C$_{2}$H$_{3}$InClN [P2$_{1}$/m, monoclinic], at 0.5 GPa / optB86b-vdW / hole effective mass (harmonic mean over directions): 0.114 mₑ
CSe$_{2}$ [Cmce, orthorhombic], at 3 GPa / LDA / hole effective mass (harmonic mean over directions): 0.421 mₑ
B$_{4}$PAsSb$_{2}$ [Pmm2, orthorhombic] / r2SCAN / hole effective mass (harmonic mean over directions): 0.224 mₑ
Sr$_{2}$NbN$_{3}$ [C2/c, monoclinic], +2% biaxial strain in the (001) plane, other dimensions held / PBEsol (remark: doubtful) / hole effective mass (harmonic mean over directions): 2.337 mₑ
Be$_{6}$CdHgTe$_{8}$ [F$\bar{4}$3m, cubic] / PBEsol / hole effective mass (harmonic mean over directions): 0.273 mₑ / G$_{VRH}$: 28.33 GPa / polycrystalline Young's modulus (Hill): 72.52 GPa / c$_{11}$: 82.46 GPa / c$_{12}$: 41.26 GPa
KAu$_{2}$PSe$_{4}$ [I222, orthorhombic] / WC / hole effective mass (harmonic mean over directions): 0.546 mₑ
CsMnI$_{3}$ [Pm$\bar{3}$m, cubic] / PBEsol / hole effective mass (harmonic mean over directions): 0.498 mₑ / maximum site-projected spin moment: 4.097 Bohr magnetons; vs experiment: CsMnI3 (P63/mmc): ordered moment 3.7 μB (powder, for Mn, neutron diffraction)
SiH$_{8}$ [I$\bar{4}$m2, tetragonal], at 1 GPa / mTASK (remark: doubtful) / hole effective mass (harmonic mean over directions): 5.369 mₑ
Ca3MgO12 [C2] / vdW-DF3-opt2 / hole effective mass (harmonic mean over directions): 2.303 mₑ
C$_{22}$H$_{24}$S$_{2}$ [P$\bar{1}$, triclinic] / rVV10 (remark: doubtful) / hole effective mass (harmonic mean over directions): 3.134 mₑ
LiZrIrSi [F$\bar{4}$3m, cubic] / SCAN+rVV10 / hole effective mass (harmonic mean over directions): 0.625 mₑ
ordered ZnSe$_{0.2}$Te$_{0.8}$ [I$\bar{4}$m2, tetragonal] / vdW-DF2 / hole effective mass (harmonic mean over directions): 0.133 mₑ
4H-SiC [P6$_{3}$mc, hexagonal], +3.6% shear strain between [1-100] and [0001] / rMGGAC / hole effective mass (harmonic mean over directions): 0.616 mₑ; vs experiment: unstrained SiC (4H, P63mc): hole mass 1 m_e (300 K)
Cs$_{2}$GeCl$_{3}$Br [I4mm, tetragonal], on the lattice of Cs2SnCl3Br / LDA / hole effective mass (harmonic mean over directions): 0.298 mₑ
triclinic ordered Ca2Cu2Te0.5S0.5Se2 [P-1] / r2SCAN / hole effective mass (harmonic mean over directions): 0.412 mₑ
hemusite (Cu$_{6}$SnMoS$_{8}$), at 4 GPa / r2SCAN / hole effective mass (harmonic mean over directions): 0.502 mₑ